When SC16 GaAs (Pa-3) is calculated with r2SCAN meta-GGA, the bulk modulus is 68 GPa. Experiment gives GaAs (F-43m) a bulk modulus of 74.8 GPa.
When W<sub>12</sub>RuAl<sub>7</sub>O<sub>48</sub> (P1) is calculated with r2SCAN meta-GGA, the bulk modulus is 45 GPa.
When Al<sub>18</sub>In<sub>17</sub>MnP<sub>36</sub> (Pm) is calculated with DFT (PBEsol), the bulk modulus is 76 GPa.
When FeSe<sub>2</sub> (iron diselenide) (Pa-3) is calculated with r2SCAN meta-GGA, the bulk modulus is 124 GPa. Experimentally, FeSe2 (marcasite type (ferroselite), Pnnm) has a bulk modulus of 114.1 GPa (single crystal, 298 K, third-order Birch-Murnaghan fit, pressure derivative fixed at 4.6, X-ray diffraction under pressure).
We ran r2SCAN+U on Ti<sub>2</sub>Fe<sub>5</sub>Li<sub>4</sub>O<sub>12</sub> (P2<sub>1</sub>) and found that its bulk modulus is 127 GPa.
When SnInLi<sub>5</sub> (R3m) is calculated with r2SCAN meta-GGA, the bulk modulus is 30 GPa.
When CdHg<sub>2</sub>MgTe<sub>4</sub> (I-42m) is calculated with r2SCAN+rVV10, the bulk modulus is 42 GPa.
When ReVTaS<sub>6</sub> (P1) is calculated with r2SCAN+rVV10, the bulk modulus is 57 GPa.